DFT results

Crystal	Symmetry	System	Method	Remark	Magnetization M [Bohr magnetons per atom]	experiment
trigonal V2NbS2Se4	P3m1, No. 156	(11-20)-layered antiferromagnetic order	HLE17	doubtful	0.00	-
tetragonal Co3Sr2Sb4	P-4m2, No. 115	-	PBEsol+SOC	doubtful	0.22	-
tetragonal NiPt6Fe	P4/mmm, No. 123	biaxially strained by +1% in the (001) plane	PBEsol+SOC	-	0.58	-
tetragonal AlFe2Mn	P4/mmm, No. 123	-	r²SCAN	-	2.01	AlFe2Mn (Fm-3m): saturation moment per atom 0.3425 μB (2 K, spontaneous magnetization)
LaMn2SiN	Cmcm	-	HSE06	-	0.00	-
trigonal ReMoTiS6	P3m1, No. 156	under 4 GPa	rVV10	-	0.07	-
rhombohedral CuMnS2	R-3m, No. 166	-	PBEsol	-	0.51	-
monoclinic AlCoCa2O6	C2/m, No. 12	-	vdW-DF2	-	0.20	-
tetragonal NiFe2B	I-4, No. 82	uniaxial strain ε = +1.5% along [100]	PBEsol	-	0.96	-
NaCrS2	P-3m1	-	LDA	-	0.75	-
orthorhombic IrRuNb2O8	Imm2, No. 44	(001) plane strained biaxially by +1.5%, remaining dimensions unchanged	LDA	-	0.05	-
monoclinic ferric arsenate	C2, No. 5	cell parameters taken from FePO4	r²SCAN	-	0.00	-